DFT results

Compound & Space group & Case & experiment & Method & Remark & Result \\
\hline
Fe₅Ir₃ & Cmmm & - & - & DFT-r2SCAN & - & shear modulus 115 GPa; Young's modulus 296 GPa \\
Cr3Si-type Mo₃Pt & - & - & - & DFT-r2SCAN & - & root-mean-square Fermi velocity 3.80 10⁵ m/s; plasma frequency along a 4.82 eV; plasma frequency along b 4.82 eV; plasma frequency along c 4.82 eV \\
ScZrBi & I4/mmm & - & - & DFT-r2SCAN & - & calculated band gap 0.00 eV \\
Cs2PtI4 & P4/mmm & - & - & r2SCAN+rVV10 & - & electrons' distance to the next band at their edge 3.22 eV; holes' least distance to the next band, among the states near their edge 0.00 eV; hole mass in the lightest direction 2.40 mₑ; hole mass in the heaviest direction 8.34 mₑ; distance from the holes' edge to the other spin's 0.00 eV; holes' distance to the next band at their edge 0.00 eV \\
SrAl₂O₄(102) surface & P2₁/m & - & - & DFT-r2SCAN & - & surface energy 1.16 J/m² \\
BaZnIn₆ & P4/mmm & - & - & DFT-r2SCAN & - & calculated band gap 0.00 eV \\
MgHg₂O₃ & Cmc2₁ & - & - & DFT-r2SCAN & - & energy of formation -1.11 eV per atom \\
Zn₃Al₂Te₆ & R3 & - & - & DFT-HSE06 & - & complexity factor of the holes in HSE06 1.5; hole mass in HSE06, in the lightest direction 0.45 mₑ; hole mass in HSE06, in the heaviest direction 1.28 mₑ; least vertical distance from the holes' band to the next, near its edge, in HSE06 0.00 eV; assured complexity factor of the holes in HSE06 1.5; assured density-of-states mass of the holes in HSE06 1.05 mₑ \\
Ca₃Al₂P₄ & C2/c & - & - & DFT-r2SCAN & - & shear modulus 39 GPa; Young's modulus 98 GPa \\
α′H-Ca₂SiO₄ & - & - & volume 13.72 Å³/atom (diffraction) & r2SCAN0 & - & volume 12.6 Å³ per atom \\
KLaS₂ & R3̄m & - & - & BSE on r2SCAN & - & linear dichroism of the S K edge 0.10 Mb; depth of the S K edge's first peak under the conduction band by the Bethe-Salpeter equation -2.5 eV \\
B2 SmRh & - & - & - & DFT-r2SCAN & - & resistivity at 300 K 14.7 μΩ cm \\
BaSe₂S & P2₁ & temperature: 300 & - & Boltzmann equation in r2SCAN+rVV10 & - & mean lattice thermal conductivity at 300 K by the Boltzmann equation in r2SCAN 1.63 W/(m K); lattice thermal conductivity in its worst direction at 300 K by the Boltzmann equation in r2SCAN 1.62 W/(m K); ratio of the best direction's lattice thermal conductivity to the worst's at 300 K by the Boltzmann equation in r2SCAN 1.03; mean width of the phonons, as a share of their frequency, at 300 K by the Boltzmann equation in r2SCAN 2.57 %; share of the lattice thermal conductivity that is tunnelling between modes at 300 K by the Boltzmann equation in r2SCAN 5.21 % \\
PbSiO₃(0001) surface & R3̄ & - & - & r2SCAN+rVV10 & - & surface energy 0.13 J/m² \\
Li₂BaSnTe₄ & I4̄2m & - & - & full matrix elements in PBEsol, on HSE06's bands & - & electron mobility from full matrix elements 120 cm²/(V s) \\
In2Te2S & Cc & temperature: 600, bands: hse06, carriers: electrons, doping: 19 & - & strained cells' levels (r2SCAN, without spin-orbit coupling) & - & electrons' deformation potential 2.1 eV \\
Ba₂NF & R3̄m & temperature: 300, carriers: electrons, doping: 19 & - & DFT-r2SCAN & - & longitudinal modulus, as AMSET was given it 86 GPa \\
In₃AsP₂ & Cc & - & - & DFT-r2SCAN & - & electron-phonon coupling λ with 0.05 holes per atom in r2SCAN 0.194; logarithmic mean energy of the phonons that couple with 0.05 holes per atom in r2SCAN 13.8 meV; superconducting temperature by anisotropic theory with 0.05 holes per atom in r2SCAN 0.0 K; superconducting temperature with 0.05 holes per atom in r2SCAN 0.0 K \\
Ca₃Ni₂Sn₇ & Cmmm & - & - & DFT-PBEsol & - & energy of formation -0.48 eV per atom \\
Pd7Au5 & C2/m & - & - & r2SCAN+rVV10 & - & density 15.18 g/cm³; energy above competing phases 36 meV/atom; cohesive energy 4.24 eV/atom; states at Fermi level 1.01 per eV per atom \\
Ti3Ni4Zn & R-3m & - & - & DFT-r2SCAN & the magnetic order is undecided & net moment 0.00 μB per atom \\
CaSn₂O₃ & Pnma & - & - & r2SCAN+rVV10 & - & lattice thermal conductivity along a at 300 K by the Boltzmann equation in r2SCAN 10.18 W/(m K); lattice thermal conductivity along b at 300 K by the Boltzmann equation in r2SCAN 2.44 W/(m K); lattice thermal conductivity along c at 300 K by the Boltzmann equation in r2SCAN 5.28 W/(m K); free path beyond which half of the heat is carried at 300 K by the Boltzmann equation in r2SCAN 77.1 nm; mean lattice thermal conductivity with one isotope of each element at 300 K by the Boltzmann equation in r2SCAN 6.09 W/(m K); share of the heat-carrying phonons' scattering that is by four-phonon collisions at 300 K by the Boltzmann equation in r2SCAN 7.1 % \\
LaIn₃S₆ & P2₁/m & - & - & r2SCAN+rVV10 & - & volume 22.3 Å³ per atom \\
Y₄Pt₃Si & Pmm2 & - & - & DFT-r2SCAN & - & net moment 0.00 μB per atom \\
La3HfPd12 & Im-3m & - & - & DFT-r2SCAN & - & energy of formation -0.83 eV per atom \\
Sr3Ga3TaSi2O14 & P321 & - & - & TASK & - & calculated excess of the least direct gap over the band gap in TASK 0.08 eV \\
Ruddlesden-Popper Ba₄Zr₃S₁₀ & I4/mmm & - & - & perturbation theory for the dielectric response (r2SCAN) & - & electronic permittivity behind the polarons 7.40 \\
Na₅Tm₄Si₄O₁₆F & I4̄ & - & - & r2SCAN+rVV10 & - & density 5.68 g/cm³; energy above competing phases -3 meV/atom \\
gamma-Ni(111) surface & - & - & work function 5.35 eV (fcc, (111) face) & DFT-r2SCAN & - & work function 4.88 eV \\
Cu2AlBS4 & I-4 & - & - & ensemble Monte Carlo (on r2SCAN's valleys corrected by HSE06) & - & fall of the electrons' velocity between the field of its maximum and twice that field 20 %; maximum drift velocity of electrons 1.31 10⁷ cm/s; field at which electrons reach 90% of their maximum velocity 51 kV/cm; electron mobility along the field by Monte Carlo 500 cm²/(V s); field at the electrons' peak velocity 79 kV/cm; mean energy of electrons at 100 kV/cm 0.187 eV \\
chalcopyrite AgAlS₂ & I4̄2d & temperature: 300 & - & DFT-HSE06 & - & lattice thermal conductivity in its best direction at 300 K by the Boltzmann equation in HSE06 1.50 W/(m K); mean lattice thermal conductivity with one isotope of each element at 300 K by the Boltzmann equation in HSE06 1.46 W/(m K); share of the heat-carrying phonons' scattering that is by four-phonon collisions at 300 K by the Boltzmann equation in HSE06 27.9 %; free path beyond which half of the heat is carried at 300 K by the Boltzmann equation in HSE06 26.9 nm; lattice thermal conductivity along a at 300 K by the Boltzmann equation in HSE06 1.50 W/(m K); lattice thermal conductivity along b at 300 K by the Boltzmann equation in HSE06 1.50 W/(m K) \\
MoSi2-type Ti₂Pd & I4/mmm & - & - & r2SCAN+rVV10 & - & density 7.09 g/cm³; energy above competing phases -31 meV/atom; cohesive energy 5.21 eV/atom; states at Fermi level 0.57 per eV per atom \\